First-principles data

Compound  Space group  Case  Method  Remark  Result  expt.
Bi2TeO6  Cmce  -  N12-SX  -  computed smallest direct gap 2.978 eV; median of the optical transition energies 8.476 eV  -
monoclinic GaAl4B3As8  Cm  -  HSE06@PBE  -  computed smallest direct gap 1.218 eV  -
NaHg2GaS4  I-42m  on the lattice of AgHg2GaS4  BLYP  -  computed smallest direct gap 0.671 eV  -
ordered WS1.5Te0.5  -  2D sheet  r2SCAN+rVV10  -  computed smallest direct gap 1.739 eV  -
Bi2Sb2SeTe5  Cm  +1.5% shear strain between [100] and [010]  HSE06@PBE  -  computed smallest direct gap 0.578 eV  -
tetragonal ZnPb4SSe4  I4/m  -  rSCAN  -  computed smallest direct gap 1.241 eV  -
tetragonal Cs2GeI4  I4/mmm  -  evGW0@r2SCAN  -  computed smallest direct gap 1.659 eV  -
Lu3O4At  P4/mmm  -  HSE06  -  computed smallest direct gap 2.659 eV  -
monoclinic LuNbSe4  C2/c  biaxial ε∥ = -0.5%, (001) plane  r²SCAN  doubtful: the gap is so narrow that the bands may be crossed or inverted  computed smallest direct gap 0.292 eV  -
orthorhombic Nb2MoO8  Cmm2  under 7.5 GPa pressure  DD-RSH-CAM  -  computed smallest direct gap 3.623 eV  -
monoclinic BaCa5O6  C2/m  at the lattice parameters of BaSr5O6  HSE06  -  computed smallest direct gap 4.625 eV; direction-averaged hole mass mh (harmonic mean) 1.090 m_0  -
triclinic Bi5Sb3O14  P-1  -  GW (G0W0@PBEsol)  -  computed smallest direct gap 2.221 eV  -
beta-Li3N  -  strained +1.5% in shear between [11-20] and [1-100]  HLE16  -  computed smallest direct gap 3.066 eV  -
orthorhombic PbCu3InS4  Ama2  -  r2SCANh  -  computed smallest direct gap 1.728 eV; median of the optical transition energies 5.023 eV  -
hexachlorobenzene (C6Cl6)  -  biaxial ε∥ = -0.5%, (100) plane  DD-PBE0  -  computed smallest direct gap 6.089 eV  -
corundum-type Ga2O3  -  -  HSE06@PBE  -  computed smallest direct gap 4.602 eV  smallest direct gap 5.3 eV (α (corundum))
hexagonal RbScS2  P63/mmc  at the lattice parameters of CsScS2  HSE06  -  computed smallest direct gap 3.262 eV  -
hexagonal YSeH  P-6m2  -  GW (G0W0@r2SCAN)  -  computed smallest direct gap 3.191 eV; median of the optical transition energies 6.435 eV  -
Mg3SnSe2Te2  R3m  -2.4% biaxial strain in the (11-20) plane  AM05  doubtful: the gap is so narrow that the bands may be crossed or inverted  computed smallest direct gap 1.188 eV  -
cubic Rb3ScF6  Fm-3m  -  WC  -  computed smallest direct gap 6.335 eV  -
rhombohedral Cd6S5Se  R3m  under 1 GPa pressure  r²SCAN  -  computed smallest direct gap 1.239 eV  -
monoclinic MgGeO3  P21/m  -3% uniaxial strain parallel to [010]  vdW-DF-cx  -  computed smallest direct gap 3.639 eV  unstrained MgGeO3 (Pbca): optical gap 5.68 eV (polycrystal, 295 K, diffuse reflectance)
monoclinic PNO2F6  C2/m  biaxial ε∥ = +2%, (001) plane  HSE06+D3  -  computed smallest direct gap 5.681 eV; E_strain -0.166 meV/atom; half-trace of the in-plane stress tensor (compression negative) 0.569 GPa  -
monoclinic AgTaO3  C2/m  under 6 GPa pressure  SCAN  -  computed smallest direct gap 2.337 eV  -